Calculated properties

When NaBrCl2 in R-3m, #166 is calculated with DFT (r2SCAN) (remark: doubtful: it relaxed to a cell whose proportions differ from the given one's by over 8%), the harmonic mean of the directional hole effective masses is 1.652 mₑ, the elastic stiffness constant C11 is 3.14 GPa, the elastic stiffness constant C12 is 27.34 GPa, the elastic stiffness constant C13 is 15.60 GPa and the elastic stiffness constant C33 is 23.75 GPa.
When Sn2SiGeSe6 in P21 is calculated with r2SCAN+rVV10, the calculated density is 4.938 g/cm^3, the mean distance to the closest neighbouring atom is 2.396 Å, the cell parameter a is 7.167 Å, the unit-cell parameter b is 10.50 Å, the unit cell dimension c is 7.520 Å and the interaxial angle β in the conventional cell is 105.1 deg.
When HfNBr in Pmmn is calculated with HSE06+D3(BJ), the calculated E_g is 3.26 eV.
We ran DFT (PBEsol) on Ba2MgCdZn2Se6 in C2/m, #12 (-1.6% biaxial strain parallel to (010)) (remark: without LO-TO splitting) and found that its highest phonon wavenumber at q = 0 (without LO–TO splitting) is 261 1/cm.
We ran hybrid DFT (HSE06) on intermetallic ZnAgAl2 in P4/mmm, #123 and found that its calculated E_g is 0.00 eV.
We ran OFR2 on intermetallic FeAu3 in I4/mmm, #139 and found that its net spin moment is 0.81 μ_B/atom. Experimentally, FeAu3 (alloy, Fm-3m) has a saturation moment per atom of 0.725 μB.
We ran DFT (PBEsol) on Mg3NSb in Pm-3m, #221 (-1.6% biaxial strain parallel to (001)) and found that its cell volume per atom is 16.0 Å3/atom.
We ran MACE-MPA-0 (machine-learned potential) on magnesium indium oxide (MgIn3O) in Pm-3m, #221 and found that its formation energy from the elements is -0.35 eV/atom.
When intermetallic ScPdIn2 in P4/mmm, #123 is calculated with DFT (PBEsol), the cell volume per atom is 19.3 Å3/atom.
We ran HSE06+D3(BJ) on MoVS2Se2 in P-6m2 and found that its formation energy from the elements is -0.94 eV/atom.
We ran hybrid DFT (HSE06) on scandium arsenide (Sc2As) in P4/nmm, #129 (remark: without LO-TO splitting) and found that its highest phonon wavenumber at q = 0 (without LO–TO splitting) is 318 1/cm.
We ran hybrid DFT (HSE06) on intermetallic Mo4WRu3 in P4/mmm, #123 and found that its density of states within about 0.2 eV of the Fermi energy is 0.871 states/eV per atom.
When intermetallic Ta3In in P4/mmm, #123 (+2.4% biaxial strain parallel to (100)) is calculated with hybrid DFT (HSE06), the calculated E_g is 0.00 eV.
When barium indium tin hydride (BaInSnH) in P3m1, #156 is calculated with DFT (PBEsol), the Debye characteristic temperature from elastic data is 242.0 K.
We ran PET-OMat-S (machine-learned potential) on Sn2Si2CGe3 in Pmm2, #25 and found that its cell volume per atom is 21.9 Å3/atom.
We ran DFT (PBEsol) on intermetallic BaSrZn2Sn2 in P-3m1, #164 and found that its cell volume per atom is 28.7 Å3/atom.
We ran r2SCAN+D3(BJ) on K2MgH3F in Immm, #71 (-1% biaxial strain parallel to (001)) and found that its cell volume per atom is 14.9 Å3/atom.
When Ca2La4Hf2ON in I4/mmm is calculated with hybrid DFT (HSE06), the calculated E_g is 0.00 eV.
We ran DFT (r2SCAN) on intermetallic Nb6Pt3CuNi2 in C2/m, #12 (pressurized to 20 GPa) (remark: without LO-TO splitting) and found that its highest phonon wavenumber at q = 0 (without LO–TO splitting) is 307 1/cm.
When Ge7S2Se2Te3 in C2/m, #12 is calculated with hybrid DFT (HSE06), the formation energy from the elements is -0.07 eV/atom.
When ZrMo2CN2 in Imm2 is calculated with PET-OMat-S (machine-learned potential), the formation energy from the elements is -0.63 eV/atom.
When lead cadmium selenide (Pb6CdSe7) in I4/mmm, #139 is calculated with SevenNet-0 (machine-learned potential), the formation energy from the elements is -0.56 eV/atom.
When intermetallic RuPt in P4/mmm, #123 (under +2.25% shear between [100] and [001]) is calculated with hybrid DFT (HSE06) (remark: without LO-TO splitting), the highest phonon wavenumber at q = 0 (without LO–TO splitting) is 212 1/cm.
We ran r2SCANh on cesium rubidium cadmium arsenide (CsRbCd2As2) in P-3m1, #164 and found that its calculated E_g (direct) is 0.610 eV.
When gold gallium aluminum antimonide (AuGa4AlSb6) in P3m1, #156 is calculated with r2SCAN+D3(BJ)+SOC, the density of states within about 0.4 eV of the Fermi energy is 0.235 states/eV per atom.
We ran MACE-MPA-0 (machine-learned potential) on scandium yttrium aluminum oxide (ScY2AlO6) in C2/m, #12 (remark: without LO-TO splitting) and found that its highest phonon wavenumber at q = 0 (without LO–TO splitting) is 687 1/cm.
We ran DFT (PBEsol) on B3N2P in C222, #21 (remark: without LO-TO splitting) and found that its highest phonon wavenumber at q = 0 (without LO–TO splitting) is 1091 1/cm.
When iron lead germanide (Fe3PbGe2) in P-6m2, #187 (cell parameters taken from Fe3Sn2Pb) is calculated with PBEsol+DMFT, the long-time d-shell moment in the paramagnet (maximum over sites) is 2.015 Bohr magnetons and the largest instantaneous d-electron local moment is 2.459 Bohr magnetons.
We ran MN15-L on Mg4TaNbN6 in C2 and found that its electron effective mass m* is 0.60 mₑ.
When Ca2Ga2Se5 in P-3m1 (on the lattice of Ca2Al2Se5) is calculated with GW (G0W0@r2SCAN), the calculated E_g (direct) is 1.420 eV.
When Ge2SiC in P-4m2 is calculated with DFT (r2SCAN), the density of states within about 0.2 eV of the Fermi energy is 0.042 states/eV per atom.
We ran DFT (r2SCAN) on magnesium titanium oxide (Mg6TiO8) in Fm-3m, #225 and found that its minimum optical phonon frequency ω_min at the Γ point (imaginary modes negative) is 195.7 1/cm, its average κ_L at room temperature is 13.06 W/mK and its isotropic average of the lattice thermal conductivity tensor at room temperature in the absence of isotopic disorder is 13.33 W/mK.